Simulation summary

Calculations on Cu3Pd4Mn (P4/mmm) with r2SCAN yield a cell volume per atom of 14 A^3/atom.
With r2SCAN, we obtain for Ir6RhFe5 (Cmmm) a cell volume per atom of 13 A^3/atom.
With r2SCAN, we obtain for ZnAuCa3 (C2/m) a cell volume per atom of 29 A^3/atom.
With r2SCAN, we obtain for CsReCl2F6 (P21/c) a cell volume per atom of 21 A^3/atom.
With r2SCAN+U+rVV10, we obtain for MnAgNa2Br5 (Cmc21) a cell volume per atom of 26 A^3/atom.
With r2SCAN, we obtain for ordered Ba0.5Sr0.5In3 (Pmm2) a cell volume per atom of 30 A^3/atom.
When PdMg3 (P63cm) is measured, the volume is 19.39 Å³/atom (293 K, diffraction). With r2SCAN, we obtain for PdMg3 (P63/mmc) a cell volume per atom of 19 A^3/atom.
With r2SCAN, we obtain for GaZnIr2 (P4/mmm) a cell volume per atom of 14 A^3/atom.
With r2SCAN, we obtain for Ga3V2Ti3 (P63/mcm) a cell volume per atom of 15 A^3/atom.
Measurements on Au2SrGe2 (I4/mmm) find a volume of 21.05 Å³/atom (diffraction). Calculations on Au2SrGe2 (P4/nmm) with r2SCAN yield a cell volume per atom of 22 A^3/atom.
Calculations on Y4PdPt3 (Pmm2) with r2SCAN yield a cell volume per atom of 22 A^3/atom.
With r2SCAN+rVV10, we obtain for SnOHCl (C2/m) a cell volume per atom of 17 A^3/atom.